With PBEsol, we obtain for Al6PAs5 [P-4m2] (at 2 GPa) a mean atomic volume of 21.9 Å3/atom. Calculations on InGa6P4Sb3 [Cm] with HSE06 yield a mean atomic volume of 24.4 Å3/atom. In experiments on OsO4 (C2) at ambient pressure, the volume is 16.43 Å³/atom (diffraction). Calculations on osmium oxide (OsO4) [I-42m] (at 4 GPa) with SCAN+rVV10 yield a mean atomic volume of 13.0 Å3/atom. Calculations on beryllium mercury tin arsenide (BeHgSn2As4) [I-42m] with PBEsol yield a mean atomic volume of 24.7 Å3/atom. Measurements on Zn (P63/mmc) find a volume of 15.21 Å³/atom (diffraction). With r2SCAN, we obtain for Zn [C2/m] a mean atomic volume of 14.5 Å3/atom. With r2SCAN, we obtain for BeK2Rb2AsP [R3m] (-2% uniaxial strain along [11-20]) a mean atomic volume of 35.1 Å3/atom. With OFR2, we obtain for MgLi2SiTe4 [I-42m] a mean atomic volume of 29.4 Å3/atom. With PBEsol, we obtain for ordered Hf0.25Ti0.75N [Pmmm] a mean atomic volume of 9.9 Å3/atom. Calculations on the Pt-Zn compound PtZn3 [P6_3/mmc] with HSE06 yield a mean atomic volume of 14.3 Å3/atom. With r2SCAN, we obtain for La2CaSnO6 [R-3] a mean atomic volume of 14.5 Å3/atom. Calculations on AlBNP [P3m1] with r2SCAN yield a mean atomic volume of 11.4 Å3/atom. With r2SCAN+D3(BJ), we obtain for niobium tungsten oxide (NbWO4) [Pm] a mean atomic volume of 11.8 Å3/atom.